Calculated properties

Crystal  Space group  Case  Functional  ΔH_f [eV/atom]  observed
Sr3Zr4SnAs8O32  C2, #5  spin-unpolarized  r2SCANh  -2.27  -
BiPd  P6_3/mmc, #194  -  r2SCAN  -0.29  -
Mg3CaO4  Cmmm, #65  -  r2SCAN0  -2.96  -
Pt2CoCr  P4/mmm, #123  -  r2SCAN  -0.28  -
Sn3PtLa3  Pmmn, #59  -  r2SCAN  -0.93  -
LaCu2Al4Si  Pmm2  -  r2SCAN+rVV10  -0.36  -
Al2ScB6  P6/mmm, #191  -  r2SCAN+rVV10  -0.35  -
Ga3Co2La3  Cmcm, #63  -  r2SCAN  -0.41  -
InAu11Ba  C2/m, #12  -  r2SCAN  -0.25  -
Ga2MnTi  P4/mmm, #123  -  r2SCAN  -0.40  -
CuAg2SbS4  I-42m, #121  -  HSE06  -0.22  -
Al8Ga3ScP12  P1, #1  -  B3LYP  -0.86  -
Bi3AsSe3  P2_1/m, #11  -  r2SCAN  -0.27  -
InAg14Li  Amm2, #38  -  r2SCAN  -0.04  -
CrB-type ZrSi  -  spin-unpolarized  r2SCAN  -0.98  ZrSi (phase not stated): formation enthalpy -35.4 kcal/mol (298 K)
orthorhombic Sb2Se3  Pnma, #62  -  r2SCAN+rVV10  -0.29  formation enthalpy -128 kJ/mol, or -0.265 eV per atom (at 298.15 K, by direct synthesis calorimetry)
AlNb3  P6_3/mmc, #194  -  r2SCAN  -0.09  AlNb3 (Pm-3n): formation enthalpy -77 kJ/mol (powder, 298 K, Knudsen effusion vapour pressure)
Sc15PtZn8O32  C2/m, #12  -  HSE06  -2.92  -
IrNiTm  Imma, #74  -  r2SCAN  -0.77  -
Ta4Ca5O15  P-3c1, #165  -  HSE06  -3.09  -
Mn3Cu3Li4Sb2O16  Cm, #8  -  r2SCAN  -1.70  -
Sn3PtBa  Cmmm, #65  -  r2SCAN+rVV10  -0.67  -
Cu2GeTeS2  Imm2, #44  -  HSE06  -0.35  -
Ga2CuTi3  Cmmm, #65  -  r2SCAN  -0.41  -
Bi4Ag3La3  I-43d, #220  -  r2SCAN  -0.75  -
Al20V2U  Fd-3m, #227  -  r2SCAN  -0.21  -
HfTeO5  C2/c  -  r2SCAN+rVV10  -2.25  -
Hf3Se4  I4_132, #214  -  r2SCAN+rVV10  -1.27  -
La6As5Te  C2/m, #12  -  PBEsol  -1.58  -
Si2BP  I-42d, #122  -  HSE06  -0.20  -
ordered Mg0.5Cd0.5GeAs2  I-4, #82  -  r2SCAN  -0.26  -
GaMg2AgTe4  I-42m, #121  -  HSE06+D3  -0.63  -